Compound  Symmetry  Case  Functional  Remark  Cell volume per atom [Å3/atom]  observed
trigonal CaCu2Pb2Sc  P-3m1, trigonal  -  LDA  -  21  -
monoclinic Ir5RhSi4  C2/m, monoclinic  +3.6% equibiaxial strain in (001)  r²SCAN  -  15  -
rhombohedral GaO2Pd  R-3m, rhombohedral  -  optB88-vdW  -  12  -
cubic Hf3MgN  Pm-3m, cubic  -  SevenNet-0 (machine-learned potential)  -  18  -
B5P2AsSb2  R3m  -  r²SCAN  -  15  -
cubic CaCdF6Rb2  Fm-3m, cubic  -  r²SCAN  -  17  -
monoclinic O2Sn  C2/m, monoclinic  -  PBEsol  -  14  O2Sn (P42/mnm): volume = 11.92 Å³/atom (diffraction)
Lu4O4H3F  Pm  -  HSE06  -  12  -
Ta2PtAl3  P63/mmc  -  r²SCAN  -  15  -
cubic Au4In7Sb  P-43m, cubic  -  HSE06  -  24  -
SnGe2S6  Fdd2  -  PBEsol  -  29  -
zinc-blende BeS  -  +2% equibiaxial strain in (111)  PBEsol  -  15  -
tetragonal ordered Cd0.25Zn0.75Te  P-4m2, tetragonal  -  r²SCAN  -  30  -
trigonal BaMg2O8P2  P-3, trigonal  -  PET-MAD-S 1.6 (machine-learned potential)  -  15  -
Mg3Zn2Ag3  P-62m  -  SevenNet-0 (machine-learned potential)  -  18  -
Ti2SSeTe2  P3m1  -  r²SCAN+rVV10  -  24  -
In4S4TeSe  Imm2  -  r²SCAN  -  32  -
Ba4BiAsO8  Cmmm  -  HSE06  -  17  -
Sc3BiSe4Cl4  Cm  -  r²SCAN+D3(BJ)-ATM  -  27  -
cubic Cu4InNb  F-43m, cubic  -  vdW-DF-cx  doubtful  14  -
cubic BeO  F-43m, cubic  +1.5% equibiaxial strain in (001)  Tersoff (force field)  -  8  unstrained BeO (P63mc): volume = 6.90 Å³/atom (diffraction)
HfS2  Fd-3m  -  LDA  -  21  -
rutile O2Ti  P4_2/mnm, tetragonal  -  r²SCAN  -  10  volume = 10.41 Å³/atom (diffraction)
Mg2Hg4Te5Se  Cm  -  PET-OMat-S (machine-learned potential)  -  35  -